Simulation summary

According to DFT (LDA), LaCrGe3 (space group P63/mmc) (+3% biaxial strain in the (11-20) plane) has a calculated bandgap energy of 0.00 eV. Experimentally, unstrained LaCrGe3 (hexagonal, P63/mmc) has a band gap of 0 eV (metallic, no gap). According to DFT (LDA), Re4S3Se2Te3 (space group P3m1) has a calculated bandgap energy of 0.00 eV. At the PW91 level, TaNb2CN2 (space group No. 187) ((0001) biaxial strain, ε = +1.5%) shows a calculated bandgap energy of 0.00 eV. At the DFT-PBEsol level, a sheet of Pt3TeS2Se3 (biaxial in-plane strain ε = +1%) shows a calculated bandgap energy of 1.33 eV.